At the PBEsol level, Zr substituting for Nb in tetragonal spinel LiZnNbO4 in P4322 (1 in 4) shows a lattice parameter a of 6.094 Å, a c of 8.356 Å, a doped-site bond distance d_avg, averaged over the 6 nearest neighbours of 2.093 Å and a volumetric strain based on volume per atom of 1.099 %.
At the PBEsol level, the (010) surface of Sn2SiGe3 in Cm (6.4 Å film, hydrogen-capped) shows an E_vac − E_CBM of 3.57 eV.
At the PBEsol level, the (10-10) surface of NiAs-type BiNi (10.7 Å film) shows a surface energy σ of 0.87 J m⁻².
At the PBE level, Sn4Sr2PbBaO12 in P4/mmm (remark: doubtful) shows an orientationally averaged effective hole mass (harmonic average) of 1.130 mₑ.
At the LDA level, Si2CGe in P3m1 shows a D(E) averaged from about 0.4 eV below to about 0.4 eV above EF of 0.236 states/eV per atom.
According to r²SCAN, GaAl3P3As in Cm has a frequency of the highest optical mode at Γ in the computed cell of 439.1 1/cm and a mixing enthalpy with respect to Cm Ga4P3As and Cm Al4P3As of 5.830 meV per atom.
At the PBEsol level, AlScO3 in R3c shows a calculated VBM–CBM gap of 4.64 eV.
At the r²SCAN level, the (100) surface of Ni2InBi in Pmn21 (4.0 Å film) (remark: doubtful: it includes the strain energy of another functional's geometry) shows a surface energy σ of 0.70 J m⁻².
According to PBEsol, Ba2Si in Fm-3m (remark: doubtful: it includes the strain energy of another functional's geometry) has an E_f of -0.27 eV per atom. In the lab, Ba2Si (Pnma) shows a formation enthalpy of -107 kJ/mol (powder, Knudsen effusion vapour pressures).
According to SevenNet-l3i5 (machine-learned potential), the (100) surface of ZrO2 in Pca21 (8.0 Å film) has a surface energy σ of 1.03 J m⁻². In experiments on ZrO2 (monoclinic, P21/c), the mean surface energy is 3.4 J/m² (surface enthalpy, anhydrous surface, averaged over facets, calorimetry on nanoparticles).
According to PBE, the (11-20) surface of CuPt-ordered Ga2AsSb (8.5 Å film) has a calculated VBM–CBM gap of 0.79 eV. Experimentally, bulk GaAs0.5Sb0.5 (alloy, F-43m) has a band gap of 0.81 eV.
According to r²SCAN, a 2D form of As4S2OSe3 has a calculated VBM–CBM gap of 1.15 eV.
At the PBEsol level, GaInAsSb in P3m1 shows a V/N of 28.5 Å^3/atom.
According to PBE, GeSi4 in C2/m has a calculated largest energy gap near the Fermi level of 0.553 eV and a calculated HOMO-LUMO gap of 0.553 eV. Experiment gives Si0.8Ge0.2 (alloy, amorphous) an optical gap of 1.62 eV (film, hydrogenated (a-Si1-xGex:H), glow discharge).
At the PBE level, W2VSi6 in C2/m shows a V/N of 13.4 Å^3/atom.
According to r²SCAN, WMo3Cr4N8 in P-3m1 (remark: doubtful) has an E_f of -0.45 eV per atom.
At the LDA level, Mg substituting for Pb (Mg_Pb) in PbTi3 in P63/mmc (under +1.2% of biaxial strain in the (0001) plane, 16.7% Mg) shows a D(E) averaged from about 0.4 eV below to about 0.4 eV above EF of 1.255 states/eV per atom.
According to PBEsol, a (001) surface slab of NiB (about 9 Å thick, with Al for the outermost B) has a D(E) averaged from about 0.2 eV below to about 0.2 eV above EF of 0.429 states/eV per atom.
According to RPBE, the (100) surface of Ru2Ir in Immm (6.8 Å film) has an electron work function of 3.92 eV.
At the LDA level, a 2D form of Bi2Sb2Se3Te3 (remark: doubtful) shows an E_vac − E_VBM of 6.00 eV.
According to PBE, Hf substituting for Nb in NbW2CrP2 in P4mm (1 in 4) has a D(E) averaged from about 0.4 eV below to about 0.4 eV above EF of 0.539 states/eV per atom.
At the PBE+D3(BJ) level, MoSeTe in P21/m shows a mean interlayer distance of 6.461 Å.
According to PBEsol, the (11-20) surface of GaScMgO4 in R3m (4.9 Å film) has a mean nearest-neighbor separation of 1.930 Å, a film thickness measured between the outermost atomic centers of 3.520 Å and a shortest nearest-neighbor distance of 1.856 Å.
At the PBEsol level, S substituting for Cl in a sheet of VOCl (12.5% S) shows a D(E) averaged from about 0.4 eV below to about 0.4 eV above EF of 0.703 states/eV per atom, a spin polarization near EF of 92.51 %, a total magnetic moment per cell of 15 μ_B and a largest local magnetic moment (spin contribution) of 1.861 μ_B.
According to PBEsol, the (11-20) surface of ScHoSb2 in R-3m (4.2 Å film) has a D(E) averaged from about 0.2 eV below to about 0.2 eV above EF of 1.214 states/eV per atom, a spin polarization near EF of -54.84 % and a largest local magnetic moment (spin contribution) of 3.527 μ_B.
At the PBE level, a neutral H interstitial defect (H_i) in NiAs-type PtSb in P63/mmc (32-atom cell) shows a largest atomic shift in the host crystal of 0.215 Å.
According to PBE, As substituting for Te (As_Te) (next to 3 Bi and 3 Sb) in a sheet of GeBiSbTe4 (6.25% As) has a vertical distance between the top and bottom atoms of 11.20 Å, a doped-site bond distance d_avg, averaged over the 6 nearest neighbours of 3.073 Å and a per-atom area change ΔA/A0 of -0.966 %.
At the LDA level, HfSiO4 in I-4m2 (under +1% of biaxial strain in the (001) plane (on the ordered crystal's own axes)) shows a calculated largest energy gap near the Fermi level of 4.655 eV and a calculated HOMO-LUMO gap of 4.655 eV. In experiments on unstrained HfSiO4 (amorphous), the band gap is 6.0 eV.
At the rev-vdW-DF2 level, SnGeSeTe in Pm (remark: doubtful: the gap is so narrow that the bands may be inverted) shows an orientationally averaged effective hole mass (harmonic average) of 0.223 mₑ.
At the LAK level, a neutral vacant O site (Va_O) (site 3 of 3) in Fe4O3F5 in Amm2 (24-atom cell, from the pure elements) (remark: doubtful: it includes the strain energy of another functional's geometry) shows an E_form of 4.28 eV.
At the PET-MAD-S 1.6 (machine-learned potential) level, the (11-20) surface of In2CS in R3m (7.6 Å film) shows a surface energy σ of 0.89 J m⁻².
According to PBE+D3(BJ), a sheet of InGaSSe in P-3m1 (2 layers) has a mean nearest-neighbor separation of 2.513 Å, a vertical distance between the top and bottom atoms of 13.11 Å and a mean interlayer distance of 7.863 Å.